Simulation summary

BiScO4 [I-4m2, no. 119] / G0W0 with spin-orbit coupling / calculated band gap: 3.04 eV
Ni4Bi3 [Cmcm, no. 63] / r2SCAN+rVV10 / modulus of rigidity (G): 40 GPa / modulus of elasticity: 107 GPa
PdPtSe2 [P42/m, no. 84] / HSE06 / V/N: 19.7 A^3/atom
orthorhombic SrPbO3 / HSE06 / formation energy: -1.71 eV per atom [experimental value: formation enthalpy -949.4 kJ/mol, or -1.968 eV/atom (powder, 298.15 K, isoperibol solution calorimetry in 6M HCl)]
Bi3Ti3O11 [Pn-3] / PBEsol / formation energy: -2.21 eV per atom
TlCu3S2 [P-3m1], temperature: 900, bands: hse06, carriers: holes, doping: 19 / r2SCAN's bands fitted to HSE06's (with spin-orbit coupling) / SOC-included HSE06 gap of the input bands: 1.66 eV
B3O2F5 [P21/c, no. 14] / r2SCAN / high-frequency dielectric constant ε∞: 1.86 / lowest optical phonon frequency at Γ: 8 cm⁻¹ / highest Γ-point phonon frequency including LO–TO splitting: 1495 cm⁻¹
ReRuOsB6 (10-10) [P-3m1, no. 164] / r2SCAN / work function Φ: 5.02 eV
Fe3Co4Si [Im-3m] / r2SCAN / largest local moment: 3.10 μB / spontaneous magnetization: 2.02 T / absolute value of the spin polarization at EF: 8 % / E(lowest non-FM order) − E(FM): 197 meV per magnetic atom
Mg2InN [P63/mmc, no. 194] / r2SCAN / root-mean-square band velocity at EF: 7.75 10⁵ m/s / a-axis plasma frequency: 5.80 eV / ωp (E ∥ b): 5.80 eV / ħω_p,c: 2.03 eV
InGaAsTe [R3m, no. 160] / r2SCAN / net magnetization: 0.00 μB/atom
stannite Cu2BeSnS4 / HSE06 / lattice thermal conductivity along the a axis at room temperature from the Boltzmann transport equation with HSE06: 7.20 W/(m·K) / lattice thermal conductivity along the b axis at room temperature from the Boltzmann transport equation with HSE06: 7.20 W/(m·K) / c-axis κl at room temperature obtained by solving the BTE at the HSE06 level: 6.75 W/(m·K) / thermal-conductivity-weighted median phonon mean free path at room temperature from HSE06 BTE calculations: 129.5 nm / mean lattice contribution to the thermal conductivity at room temperature with all elements monoisotopic (Boltzmann equation, HSE06): 7.14 W/(m·K) / four-phonon scattering rate normalized to the total rate for heat-carrying phonons at room temperature (BTE at the HSE06 level): 13.0 %